First-principles data

revPBE gives Rb3Ti3O20P5 (No. 29) a cell volume per atom of 14.8 Å^3/atom.

SCAN gives PtSe2 (P-3m1) a cell volume per atom of 22.9 Å^3/atom. Experiment gives it a volume of 20.18 Å³/atom (diffraction).

vdW-DF3-opt2 gives C15 Ir2Lu a cell volume per atom of 17.4 Å^3/atom. In the lab, it shows a volume of 17.30 Å³/atom (diffraction).

B3LYP gives Ni2Si (dinickel silicide) (No. 62) a cell volume per atom of 11.3 Å^3/atom. As measured, it has a volume of 10.92 Å³/atom (diffraction).

rVV10 predicts that m-lanthanum vanadate has a cell volume per atom of 14.2 Å^3/atom. Experimentally, it has a volume of 13.91 Å³/atom (diffraction).

MS2 predicts that FeSi-type RuGe has a cell volume per atom of 14.0 Å^3/atom.

PBEsol predicts that zinc-blende gallium phosphide has a cell volume per atom of 20.2 Å^3/atom. In the lab, it shows a volume of 20.24 Å³/atom (diffraction).

rVV10 gives schreibersite (triiron phosphide) a cell volume per atom of 11.3 Å^3/atom.